Within r2SCANh, Ba2GaSe4 (P21/c) is found to have a lattice parameter a of 13.291 Å, a lattice constant b of 6.471 Å, a cell length c of 20.879 Å and an angle β between lattice vectors a and c of 104.34 °. Measurements on it find a = 13.239, b = 6.431, c = 20.643 Å (single crystal, single-crystal X-ray diffraction, on the paper's own axes).
Within DFT-HSE06, HoVO4 (I41/amd) (remark: 4f levels left out) is found to have a calculated smallest direct band-gap energy E_g,dir of 4.58 eV. When HoVO4 (I41/amd) is measured, the band gap is 3.79 eV (optical absorption).
Within optB88-vdW, LaNiC2 (Amm2) is found to have a P-wave velocity of 6.01 km s⁻¹, a shear-wave speed of 3.40 km s⁻¹ and a θ_D of 465 K. Measurements on it find a Debye temperature of 450 K (orthorhombic Amm2, ceramic, calorimetric, specific heat).
Within PBE0, Ba3Cr2O8 (R-3m) is found to have an atomic volume of 15.7 Å³/atom. In the lab, it shows a volume of 15.68 Å³/atom (296 K, diffraction).
Within r2SCANh, BaCu2GeS4 (P3121) is found to have an atomic volume of 21.6 Å³/atom. In experiments on BaCu2GeS4 (P31), the volume is 21.65 Å³/atom (diffraction).
filled skutterudite CeFe4P12 (r2SCAN-optimized structure) was studied in HSE06 with spin-orbit coupling, where its calculated band-gap energy equals 1.08 eV. Experimentally, it has an optical gap of 0.23 eV (filled skutterudite, optical).
Within r2SCAN0, Eu (Im-3m) is found to have a θ_D of 131 K. In the lab, Eu (phase not stated) shows a Debye temperature of 118 K (from elastic constants, value at 0 K).
Within LAK, cubic SrTiO3 is found to have a calculated smallest direct band-gap energy E_g,dir of 2.76 eV. As measured, it has a smallest direct gap of 3.75 eV (perovskite, ellipsometry).